| compound | symmetry | case | method | remark | result | experiment |
|---|---|---|---|---|---|---|
| Cs2SnBr3I3 | R3m | - | r2SCAN meta-GGA | - | calculated band-gap energy 0.9 eV | Cs2SnBr3I3 (cubic, Fm-3m): band gap = 1.43 eV |
| AsTaO4 | Cmcm | - | WC | doubtful: it includes the strain energy of another functional's geometry | heat of formation -2.0 eV/atom | - |
| ZrGe3O8 | P2/m | - | DFT (PBE) | - | heat of formation -1.9 eV/atom | - |
| Cu₃Ba₂LuO₆ | P4/mmm | biaxially strained by -0.8% in the (001) plane | DFT (PBEsol) | - | volume per atom 14 Å³/atom | unstrained Cu3Ba2LuO6 (P4/mmm): volume = 14.55 Å³/atom (diffraction) |
| VTe₂ | - | isolated sheet, lattice parameters set to TaTe₂ values | DFT-LDA | - | calculated band-gap energy 0.0 eV | - |
| NiCuSe₂ | P3m1 | biaxially strained by +1% in the (0001) plane | r2SCAN meta-GGA | - | electronic density of states near the Fermi level (within about 0.4 eV) 0.545 states/eV per atom; total energy per atom referenced to zero strain 1.663 meV per atom; ⟨σ_∥⟩ (tension positive) 1.649 GPa | - |
| Bi₂Rb₃K₃ | P-6m2 | - | r2SCAN meta-GGA | - | heat of formation -0.5 eV/atom | - |
| ReSnS₄ | P3m1 | at 1 GPa | vdW-DF2 | - | total magnetic moment per atom 0.1 Bohr magnetons per atom | - |